First-principles data

GaS (R-3m), +0.75% shear strain between [11-20] and [0001] by DD-RSH-CAM → theoretical minimum direct energy gap 3.102 eV [experiment: GaS (3-layer polytype, R-3m): band gap = 2.55 eV (film, room-temperature photoluminescence)]
rhombohedral ordered PbS0.2Se0.6Te0.2 (#160) by PBE0-1/3 → theoretical minimum direct energy gap 1.716 eV
BaTiO3 (R-3) by B1WC → theoretical minimum direct energy gap 5.153 eV [experiment: BaTiO3 (P4mm): smallest direct gap = 3.05 eV (298 K, optical absorption)]
In3Ga5P8 (P3m1) by hybrid DFT (HSE06) → theoretical minimum direct energy gap 1.498 eV
triclinic Ba3As2P4N8O6 (#2) by hybrid DFT (HSE06) → theoretical minimum direct energy gap 5.351 eV
tetragonal rutile SnO2, +1.6% uniaxial deformation along [110], cell otherwise fixed by HISS → theoretical minimum direct energy gap 4.207 eV, energy difference ΔE with respect to the unstrained lattice 4.198 meV per atom, axial stress under uniaxial loading (tensile positive) 6.996 GPa [experiment: unstrained SnO2 (rutile, P42/mnm): band gap = 3.8 eV (powder, UV-vis-NIR diffuse reflectance)]
SrBaSSe (R3m) by hybrid DFT (HSE06) → theoretical minimum direct energy gap 3.430 eV
Rb3AuC4N4 (R3c) by GW (G₀W₀@r2SCAN) → theoretical minimum direct energy gap 6.775 eV
tetragonal Al2B3N5 (#119) by hybrid DFT (HSE06) → theoretical minimum direct energy gap 4.626 eV
trigonal In3Ga3P4Sb2 (#156), [11-20]–[1-100] shear strain: +1.5% by HISS+SOC (remark: doubtful: the gap is so narrow that the bands may be crossed or inverted) → theoretical minimum direct energy gap 0.033 eV
monoclinic Sr6S5Se (#12), ε_biax = +2.25% in the (001) plane by hybrid DFT (HSE06) → theoretical minimum direct energy gap 3.776 eV, energy difference ΔE with respect to the unstrained lattice 7.956 meV per atom, mean in-plane normal stress in the tension-positive convention 1.969 GPa
Ra2LaSbO6 (R-3) by hybrid DFT (HSE06) → theoretical minimum direct energy gap 5.616 eV
triclinic HgHCl (#1) by DFT (LDA) → theoretical minimum direct energy gap 1.861 eV
rhombohedral SrSiF6 (#148), lattice parameters set to CaSiF6 values by DD-RSH-CAM → theoretical minimum direct energy gap 15.20 eV
tetragonal ordered Ba0.5Sr0.5Te (#123), [001] axis strained uniaxially by -2% by hybrid DFT (HSE06) → theoretical minimum direct energy gap 2.333 eV
CdHg3Se2Te2 (Cmm2), on the lattice of MgHg3Se2Te2 by hybrid DFT (HSE06) → theoretical minimum direct energy gap 0.198 eV
tetragonal In4N2PAs (#82) by hybrid DFT (HSE06) → theoretical minimum direct energy gap 0.381 eV
tetragonal Mg2ZnN2 (#139), pressurized to 16 GPa by LC-ωPBE → theoretical minimum direct energy gap 6.109 eV
Ge4STe3 (C2/m) by DFT (r2SCAN) → theoretical minimum direct energy gap 0.323 eV
monoclinic Ba2Nb2O7 (#12) by evGW0@r2SCAN → theoretical minimum direct energy gap 5.976 eV
cubic YAlF6 (#225), ε_biax = +3% in the (001) plane by DFT (PBEsol) → theoretical minimum direct energy gap 7.098 eV
orthorhombic ordered Sn0.4Si0.6 (#44), pressurized to 3 GPa by HISS (remark: doubtful) → theoretical minimum direct energy gap 0.306 eV
monoclinic TeI3 (#8) by HSE06+D3 → theoretical minimum direct energy gap 1.939 eV
tetragonal ZnHfN2 (#122) by hybrid DFT (HSE06) → theoretical minimum direct energy gap 3.689 eV